First-principles data

HSE06 gives AgYSe2 (P2/m, #10) a calculated E_g (direct) of 2.548 eV. HSE12s predicts that Al3P2As (Imm2) has a calculated band gap E_g of 2.12 eV. HISS predicts that ordered Ga0.75Al0.25Sb (Amm2, #38) has an average volume per atom of 28.5 Å³ per atom. PBEsol gives Pb6S2TeSe3 (Cm) an E_form of -0.51 eV per atom. SevenNet-l3i5 (machine-learned potential) predicts that TiWSi3C5 (P3m1, #156) (uniaxial [11-20] strain of -2.4%) has a total energy per atom referenced to zero strain of 5.017 meV/atom and a σ_uniaxial (tensile > 0) of -5.833 GPa. AM05 predicts that ScHgGaAl (Pmmm) has a N(E) within ~0.2 eV of E_F of 0.333 states/eV per atom and an average electron speed at the Fermi level of 7.639 10⁵ m/s. LAK predicts that Cr2SiMoC4 (P3m1, #156) (keeping the Ti2SiMoC4 lattice) has a magnetic moment per atom of 0.71 μB/atom. PBEsol gives AlGaAsSb (Pmm2, #25) (-0.5% (001) biaxial strain) (remark: without LO-TO splitting) a maximum zone-center phonon frequency (no LO-TO splitting) of 346 1/cm. HSE06 gives BiAu2Ni3 (P-6m2, #187) a calculated band gap E_g of 0.00 eV. PBEsol predicts that In7PAs6 (R3m, #160) (8 GPa) (remark: without LO-TO splitting) has a maximum zone-center phonon frequency (no LO-TO splitting) of 351 1/cm. Measurements on MoSSe (P3m1) find an optical gap of 1.78 eV (film, 1 layer, 0 K, photoluminescence of the neutral exciton). evGW0@PBEsol gives 3R-MoSSe (-0.75% (0001) biaxial strain) (remark: doubtful: the step to a band edge, which was taken from another method's bands, may not hold here) a calculated band gap E_g of 1.30 eV. LDA gives Ge3C (R3m) a polycrystalline shear wave velocity of 2.943 km/s and a Debye temperature (elastic) of 382.1 K.